Crystal & Symmetry & System & Functional & Remark & Result & lab value \\
\hline
lacunar spinel GaV$_{4}$Se$_{8}$ & F$\bar{4}$3m & - & BEEF-vdW & - & E$_{f}$ -0.72 eV per atom & - \\
Gd5Si3 & P63/mcm & - & PET-OMat (a learned potential that was trained on PBE), at its own relaxed structure and not DFT's & - & E$_{f}$ -0.67 eV per atom & - \\
MnWO4 & P2/c & - & PBE0 & - & lattice constant a 4.825 angstrom; cell length b 5.788 angstrom; unit cell dimension c 4.981 angstrom; lattice parameter β 91.12 ° & a = 4.823, b = 5.753, c = 4.992 Å (monoclinic wolframite, 1.5 K, diffraction, on the paper's own axes) \\
BaGd2ZnO5 & Pnma & - & r²SCAN+D3 & - & calculated band gap 3.48 eV & - \\
B2 LuIr & Pm$\bar{3}$m & - & rev-vdW-DF2 & - & net magnetization 0.00 μB per atom & - \\
monoclinic CsBa$_{2}$SnS$_{4}$Cl & P2$_{1}$/c & - & HSEsol & - & V/N 30.2 Å^3/atom & volume = 30.44 Å³/atom (153 K, diffraction) \\
skutterudite CoAs$_{3}$ & - & - & r²SCAN0 & - & calculated lowest direct bandgap 1.44 eV & band gap = 0.25 eV (thermal gap, approximate) \\
Cd2SiO4 & Fddd & - & optB86b-vdW & - & elastic constant C$_{33}$ 268 GPa; elastic constant C$_{44}$ 21.2 GPa; elastic constant C$_{66}$ 39.1 GPa & - \\
tetragonal SrCu$_{2}$O$_{2}$ & I4$_{1}$/amd & - & BLYP & - & E$_{f}$ -1.54 eV per atom & - \\
monoclinic KBaB$_{5}$O$_{9}$ & P2$_{1}$/c & - & DFT (LDA) & - & lattice constant a 6.604 angstrom; cell length b 14.234 angstrom; unit cell dimension c 8.278 angstrom; lattice parameter β 104.71 ° & - \\
cubic perovskite SrGeO$_{3}$ & - & - & DFT-PBE & - & elastic constant C$_{33}$ 277 GPa; elastic constant C$_{44}$ 138 GPa; elastic constant C$_{66}$ 138 GPa & - \\
rhombohedral Ca$_{2}$N & R$\bar{3}$m & - & AM05 & - & G (polycrystalline average) 15.6 GPa; orientation-averaged Young's modulus 40.9 GPa; ν$_{iso}$ 0.310; elastic constant C$_{11}$ 104 GPa; elastic constant C$_{12}$ 28.9 GPa; elastic constant C$_{13}$ 5.7 GPa & - \\
orthorhombic Tl$_{3}$PS$_{4}$ & Pnma & - & MS2 & - & V/N 27.2 Å^3/atom & volume = 26.53 Å³/atom (diffraction) \\
orthorhombic Cs$_{2}$Cd$_{3}$Te$_{4}$ & Ibam & - & RPBE & - & E$_{f}$ -0.76 eV per atom & - \\
rock-salt LaSe & Fm$\bar{3}$m & - & BEEF-vdW & - & E$_{f}$ -1.98 eV per atom & formation enthalpy = -398.5 kJ/mol (298 K) \\
monoclinic Li$_{2}$In$_{2}$GeSe$_{6}$ & Cc & - & DFT (r2SCAN) & - & E$_{f}$ -0.84 eV per atom & - \\
skutterudite Ru$_{4}$CeSb$_{12}$ & - & - & DFT (LDA) & - & E$_{f}$ -0.34 eV per atom & - \\
ZnAl$_{2}$O$_{4}$ spinel & - & - & vdW-DF3-opt2 & - & G (polycrystalline average) 104 GPa; orientation-averaged Young's modulus 266 GPa; ν$_{iso}$ 0.277; elastic constant C$_{11}$ 288 GPa; elastic constant C$_{12}$ 154 GPa; elastic constant C$_{13}$ 154 GPa & shear modulus = 95.1 GPa (gahnite, Voigt-Reuss-Hill average, Brillouin scattering), Young's modulus = 242 GPa (spinel, ceramic, fully dense), C11 = 295 GPa (spinel, single crystal, 298 K, Brillouin scattering), C12 = 163 GPa (spinel, single crystal, 298 K, Brillouin scattering) \\
orthorhombic BaTm$_{2}$CuO$_{5}$ & Pnma & - & DFT (r2SCAN) & 4f moments left out & spin contribution to the Cu magnetic moment 0.63 Bohr magnetons & - \\
CeS & Fm-3m & - & optB86b-vdW & - & V/N 22.6 Å^3/atom & volume = 24.11 Å³/atom (diffraction) \\
hexagonal close-packed Zn & - & - & hybrid DFT (HSE06) & - & bulk elastic modulus 67 GPa & bulk modulus = 59.8 GPa (hcp, isothermal) \\
ZnWO4 & P2/c & on the r2SCAN structure & G0W0 from HSE06 & - & calculated lowest direct bandgap 4.94 eV & - \\
monoclinic Ni$_{3}$Sn$_{4}$ & C2/m & - & r²SCAN+rVV10 & - & G (polycrystalline average) 57.9 GPa; orientation-averaged Young's modulus 149 GPa; ν$_{iso}$ 0.289; elastic constant C$_{11}$ 210 GPa; elastic constant C$_{12}$ 75.6 GPa; elastic constant C$_{13}$ 74.0 GPa & shear modulus = 50 GPa (293 K, from Young's modulus and Poisson's ratio measured in compression), Young's modulus = 118.4 GPa (polycrystal, ultrasonic pulse-echo), Poisson's ratio = 0.33 (monoclinic) \\
hexagonal BiTeCl & P6$_{3}$mc & lattice parameters and atomic positions from r2SCAN+rVV10 & DD-RSH-CAM with spin-orbit coupling & - & calculated lowest direct bandgap 1.06 eV & band gap = 0.7 eV (polar hexagonal layered, optical spectroscopy) \\
monoclinic NiP2 & C2/c & - & DFT (r2SCAN) & - & V/N 14.7 Å^3/atom & volume = 14.50 Å³/atom (diffraction) \\
hexagonal Bi$_{3}$(TeO$_{6}$)(BO$_{3}$) & P6$_{3}$ & - & DFT (r2SCAN) & - & lattice constant a 8.798 angstrom; unit cell dimension c 5.870 angstrom & a = 8.751, c = 5.898 Å (293 K, diffraction) \\
CsTi3Bi5 & P6/mmm & - & PBE+D3, Reuss's bound, as under hydrostatic pressure & - & bulk elastic modulus 26 GPa & - \\
orthorhombic KY(TeO$_{3}$)$_{2}$ & Pnma & with r2SCAN cell and atomic positions & DD-r²SCANH with spin-orbit coupling & - & calculated lowest direct bandgap 5.54 eV & - \\
α-Ti$_{3}$SiC$_{2}$ & - & - & hybrid DFT (HSE06) & - & net magnetization 0.00 μB per atom & - \\
orthorhombic NiNb$_{2}$O$_{6}$ & Pbcn & - & revTPSS & - & calculated lowest direct bandgap 1.78 eV & band gap = 2.2 eV (columbite-type orthorhombic) \\
orthorhombic Tl$_{2}$Cu$_{2}$SnS$_{4}$ & Ibam & - & HSE06, corrected for spin-orbit coupling & - & E$_{f}$ -0.37 eV per atom & - \\
Na2Te & Fm-3m & - & DFT-PBEsol & - & lattice constant a 7.258 angstrom & a = 7.329 Å (antifluorite) \\